Formula & Symmetry & Case & Theory & Remark & Result & expt. \\
\hline
Ga1 Hf4 In1 & C2/m, No. 12 & - & r²SCAN & doubtful: it relaxed to a cell whose proportions differ from the given one's by over 8% & ΔE_f -0.28 eV/atom & - \\
Al3 Ba1 Cu1 & I4mm, No. 107 & - & HSE06 & - & density of states within about 0.2 eV of the Fermi energy 0.376 states/eV per atom & - \\
stannite-type silver zinc tin sulfide & - & +1.5% biaxial strain in the (001) plane, other dimensions held & WC & without LO-TO splitting & highest-frequency Γ mode without LO–TO splitting 317 cm⁻¹ & - \\
Cu1 Mg2 Sc1 & F-43m, No. 216 & - & PBEsol & - & elastic stiffness coefficient c44 52.13 GPa; unscreened plasma energy averaged over polarisation directions 3.768 eV; product of resistivity and electron mean free path, averaged over directions 16.08 10⁻¹⁶ Ω m²; Poisson's ratio ν_H in the Hill approximation 0.272; polycrystalline longitudinal elastic wave velocity v_l 5.444 km/s; transverse elastic wave velocity in the polycrystal 3.048 km/s & - \\
1T-palladium diselenide & - & - & HSE12s & - & calculated electronic band gap 0.00 eV & PdSe2 (orthorhombic, Pbca): band gap 0.4 eV (polycrystal, thermal gap, p-type) \\
Ba3 O9 Sr1 Ta2 & P-3m1, No. 164 & - & PBEsol & - & average volume per atom 15.4 Å³ per atom & Ba3 O9 Sr1 Ta2 (P63/mmc): volume 16.34 Å³/atom (diffraction) \\
C1 Ge3 Si6 & Cm, No. 8 & -1.5% uniaxial strain along [001] & BEEF-vdW & - & E_strain 2.660 meV atom⁻¹; tension-positive uniaxial stress -2.918 GPa & - \\
K2ZrF6 (potassium hexafluorozirconate) & P-31m, No. 162 & - & LDA & - & m_e* 0.78 m0 & - \\
Ca2MgNBi & P4/mmm & on the lattice of Ca2MgNSb & optPBE-vdW & without LO-TO splitting & highest-frequency Γ mode without LO–TO splitting 439 cm⁻¹ & - \\
NiGe & P4/nmm & - & rVV10 & - & average volume per atom 13.8 Å³ per atom & NiGe (Pnma): volume 13.40 Å³/atom (diffraction) \\
Fe1 Mg1 N1 Ni2 & P4/mmm, No. 123 & - & HSE06 & - & density of states within about 0.2 eV of the Fermi energy 0.161 states/eV per atom; spin polarization near E_F -5.25 %; highest spin moment of any atom 2.782 μB & - \\
Ta3Mo3Al2C4 & P-3m1 & - & HSE06 & - & density of states within about 0.4 eV of the Fermi energy 0.350 states/eV per atom & - \\
Co2 Ge2 Pb1 & P-3m1, No. 164 & - & r²SCAN & - & ΔE_f 0.30 eV/atom & - \\
Ge2 Si1 Sn1 & R3m, No. 160 & at 1 GPa & r²SCAN & - & average volume per atom 24.5 Å³ per atom & - \\
As1 Ga5 Sb4 & Cm, No. 8 & - & r²SCAN & - & ΔE_f -0.26 eV/atom & - \\
Ni1 Y2 Zn1 & Fm-3m, No. 225 & - & BLYP & - & ΔE_f -0.43 eV/atom & - \\
Al1 Cu1 Ni1 Zn1 & P4mm, No. 99 & - & HSE06 & doubtful: it includes the strain energy of another functional's geometry & ΔE_f -0.35 eV/atom & - \\
gamma′-trinickel aluminide & - & +2% uniaxial strain along [001], other dimensions held & PET-OMat-S (machine-learned potential) & - & lowest zone-center optical phonon frequency (negative if imaginary) 196.7 cm⁻¹ & - \\
C1 Cr2 Ge1 La1 Si1 & P4mm, No. 99 & - & r²SCAN & doubtful: the cells may be in different spin or electronic states, so their differences needn't come from the stated change & ω_max(Γ) of the simulation cell 591.7 cm⁻¹ & - \\
O1 P2 Zr2 & C2/m, No. 12 & - & AM05 & - & density of states within about 0.2 eV of the Fermi energy 0.178 states/eV per atom & - \\
InAl5N6 & P3m1 & - & LAK & doubtful: it includes the strain energy of another functional's geometry & ΔE_f -1.29 eV/atom & - \\
As2 Br1 C1 Cl1 Sr2 & Cm, No. 8 & -0.5% uniaxial strain along [010] & HSE06 & - & average volume per atom 29.8 Å³ per atom & - \\
Au2 Lu1 O6 Sc1 & P2/m, No. 10 & +1.5% biaxial strain in the (100) plane & PBEsol & - & lowest zone-center optical phonon frequency (negative if imaginary) 59.23 cm⁻¹ & - \\
Al2 Cd3 La1 & P6/mmm, No. 191 & - & r²SCAN & - & ΔE_f -0.19 eV/atom & - \\